Calculated properties

crystal & symmetry & case & functional & remark & highest-frequency Γ mode without LO–TO splitting [cm-1] & experimental value \\
\hline
ZnPbSeTe & R3m & - & DFT (PBE) & without LO-TO splitting & 176 & - \\
B2 ScMg & Pm$\bar{3}$m & -1% axial strain in the [110] direction & DFT (PBEsol) & without LO-TO splitting & 268 & - \\
ordered Si$_{0.5}$Ge$_{0.5}$ & Pmma & -3% equibiaxial strain in (010) & Tersoff (force field) & without LO-TO splitting & 557 & Si0.5Ge0.5 (diamond-type random alloy, Fd-3m): highest zone-centre phonon = 490 cm⁻¹ (film, 300 K, Raman scattering) \\
Li2MnCoP2 & P-4m2 & - & DFT (PBEsol) & without LO-TO splitting & 428 & - \\
InF$_{3}$ (indium(III) fluoride) & P$\bar{3}$m1 & under 12 GPa & DFT-LDA & doubtful; without LO-TO splitting & 657 & - \\
ordered Sc$_{0.25}$Ga$_{0.25}$Al$_{0.5}$N & P4mm & - & DFT (PBE) & without LO-TO splitting & 731 & - \\
fluorite-type cobalt disilicide & - & - & DFT (PBE) & without LO-TO splitting & 332 & - \\
B20 cobalt monosilicide & P2$_{1}$3 & - & PET-OMAD-S (machine-learned potential) & without LO-TO splitting & 435 & highest zone-centre phonon = 420 cm⁻¹ (single crystal, infrared reflectivity) \\